Computed values

## C15 HfZn2 in Fd-3m
DFT-LDA results
lattice parameter along the a axis: 7.143 Å
experiment: a = 7.32 Å (diffraction)